face-centered cubic La: theory against experiment

### Lattice constant a
| source | value | notes |
|---|---|---|
| DFT (PBE) | 5.279 Å | calculated |
| DFT (PBEsol) | 5.135 Å | calculated |
| DFT (r2SCAN) | 5.281 Å | calculated |
| measured | 5.304 Å | β, fcc, phase stable above 613 K |

### Debye temperature
| source | value | notes |
|---|---|---|
| PET-OMAD-S (machine-learned potential) | 51.11 K | calculated |
| DFT-LDA | 168.7 K | calculated |
| PET-OMat-S (machine-learned potential) | 132.2 K | calculated |
| DFT (PBE) | 153.3 K | calculated |
| r2SCAN+rVV10 | 135.8 K | calculated |
| DFT (r2SCAN) | 128.5 K | calculated |
| DFT (PBEsol) | 163.2 K | calculated |
| optB88-vdW | 154.9 K | calculated |
| MACE-MPA-0 (machine-learned potential) | 161 K | calculated |
| measured | 132 K | fcc |
| measured | 139 K | β, A1 |
| measured | 142 K | β, low temperature limit |

### Band gap
| source | value | notes |
|---|---|---|
| optB88-vdW | 0.00 eV | calculated |
| DFT (PBEsol) | 0.00 eV | calculated |
| rSCAN | 0.00 eV | calculated |
| LDA (VWN) | 0.00 eV | calculated |
| DFT-LDA | 0.00 eV | calculated |
| r2SCAN+D3(BJ) | 0.00 eV | calculated |
| optB86b-vdW | 0.00 eV | calculated |
| DFT (PBE) | 0.00 eV | calculated |
| PW91 | 0.00 eV | calculated |
| PBEsol+SOC | 0.00 eV | calculated |
| vdW-DF2 | 0.00 eV | calculated |
| r2SCAN+D4 | 0.00 eV | calculated |
| DFT (r2SCAN) | 0.00 eV | calculated |
| WC+SOC | 0.00 eV | calculated |
| measured | 0 eV | a metal, no gap |